Simulation summary

CaCd3O4 [#65] | HSE | unit-cell parameter a: 6.678 Å | lattice constant b: 9.467 Å | unit-cell parameter c: 3.368 Å | D_calc: 6.885 g/cc | mean nearest-neighbour distance: 2.364 Å | minimum first-shell coordination distance d_min of Cd: 2.359 Å
AuCl3 [#14], -0.5% axial strain in the [100] direction | HSE06+D3 | unit-cell parameter a: 6.677 Å | lattice constant b: 11.19 Å | unit-cell parameter c: 6.704 Å | D_calc: 4.438 g/cc | mean nearest-neighbour distance: 2.267 Å | minimum first-shell coordination distance d_min of Cl: 2.241 Å [expt.: AuCl3 (P21/c): a = 6.57, b = 11.04, c = 6.44 Å (X-ray cell quoted from Acta Cryst. 11, on the paper's own axes); unstrained AuCl3 (monoclinic, P21/c): density 4.7 g/cm³ (298 K)]
orthorhombic NiTiSi, -1% axial strain in the [100] direction | r²SCAN | unit-cell parameter a: 6.070 Å | lattice constant b: 3.656 Å | unit-cell parameter c: 6.980 Å | D_calc: 5.773 g/cc | mean nearest-neighbour distance: 2.385 Å | minimum first-shell coordination distance d_min of Si: 2.293 Å [expt.: NiTiSi (Pnma): a = 6.139 Å (powder, Guinier X-ray diffraction, on the paper's own axes)]
PtNi3V6 [#38], P = 12 GPa | r²SCAN | unit-cell parameter a: 3.579 Å | unit-cell parameter c: 19.06 Å | D_calc: 9.438 g/cc | mean nearest-neighbour distance: 2.498 Å | minimum first-shell coordination distance d_min of Pt: 2.500 Å | d_max from Pt to its first coordination shell: 2.642 Å
AlIn2As2Sb [#164], -1.5% (0001) biaxial strain | r²SCAN | unit-cell parameter a: 3.885 Å | unit-cell parameter c: 10.40 Å | D_calc: 6.454 g/cc | mean nearest-neighbour distance: 2.775 Å | minimum first-shell coordination distance d_min of Al: 2.659 Å | d_max from Al to its first coordination shell: 2.659 Å
PbMgSn3Se2Te3 [Amm2], +0.5% biaxial strain in the (001) plane | r²SCAN | unit-cell parameter a: 6.239 Å | lattice constant b: 6.241 Å | unit-cell parameter c: 31.07 Å | D_calc: 6.194 g/cc | mean nearest-neighbour distance: 2.935 Å | minimum first-shell coordination distance d_min of Sn: 2.809 Å
IrAg7 [Fm-3m] | r²SCAN | unit-cell parameter a: 8.127 Å | D_calc: 11.72 g/cc | mean nearest-neighbour distance: 2.873 Å | minimum first-shell coordination distance d_min of Ir: 2.873 Å | d_max from Ir to its first coordination shell: 2.873 Å
Cd2Pb3S3Te2 [#160], +1.5% axial strain in the [1-100] direction | HSE | unit-cell parameter a: 4.281 Å | unit-cell parameter c: 51.63 Å | D_calc: 7.361 g/cc | mean nearest-neighbour distance: 2.908 Å | minimum first-shell coordination distance d_min of Te: 2.989 Å | d_max from Te to its first coordination shell: 3.253 Å
PbAgTeF [#129] | GGA-PBEsol | unit-cell parameter a: 4.216 Å | unit-cell parameter c: 9.793 Å | D_calc: 8.809 g/cc | mean nearest-neighbour distance: 2.713 Å
Ta3Cr5 [Cmmm], +3% uniaxial strain along [010] | r²SCAN | unit-cell parameter a: 6.031 Å | lattice constant b: 8.856 Å | unit-cell parameter c: 4.178 Å | D_calc: 11.95 g/cc | mean nearest-neighbour distance: 2.567 Å | minimum first-shell coordination distance d_min of Cr: 2.540 Å
Cu2DySi2 [#139] | GGA-PBEsol | unit-cell parameter a: 3.925 Å | unit-cell parameter c: 9.934 Å | D_calc: 7.504 g/cc | mean nearest-neighbour distance: 2.482 Å | minimum first-shell coordination distance d_min of Cu: 2.362 Å | d_max from Cu to its first coordination shell: 2.362 Å [expt.: a = 3.965, c = 9.962 Å (ThCr2Si2 type, powder, 300 K, X-ray diffraction)]
Ti3YN4 [#194] | GGA-PBEsol | unit-cell parameter a: 3.057 Å | unit-cell parameter c: 20.33 Å | D_calc: 5.824 g/cc | mean nearest-neighbour distance: 2.142 Å
CuMnV10Si4 [#121], P = 5 GPa | r²SCAN | unit-cell parameter a: 6.503 Å | unit-cell parameter c: 9.258 Å | D_calc: 6.280 g/cc | mean nearest-neighbour distance: 2.346 Å | minimum first-shell coordination distance d_min of V: 2.201 Å | d_max from V to its first coordination shell: 2.874 Å
Sc3YN2 [P63/mmc], at 6 GPa | r²SCAN | unit-cell parameter a: 3.193 Å | unit-cell parameter c: 21.72 Å | D_calc: 4.361 g/cc | mean nearest-neighbour distance: 2.366 Å | minimum first-shell coordination distance d_min of Sc: 2.184 Å | d_max from Sc to its first coordination shell: 2.267 Å
ordered TaMo0.5W0.5SiC3 [#8], +2.4% (001) biaxial strain | r²SCAN | unit-cell parameter a: 18.20 Å | lattice constant b: 3.262 Å | unit-cell parameter c: 5.455 Å | D_calc: 8.391 g/cc | mean nearest-neighbour distance: 1.994 Å | minimum first-shell coordination distance d_min of Mo: 2.054 Å
FeO2I [C2/m] | GGA-PBEsol | unit-cell parameter a: 5.879 Å | lattice constant b: 3.151 Å | unit-cell parameter c: 6.596 Å | D_calc: 6.421 g/cc | mean nearest-neighbour distance: 2.075 Å | cell angle beta (conventional cell): 114.6 °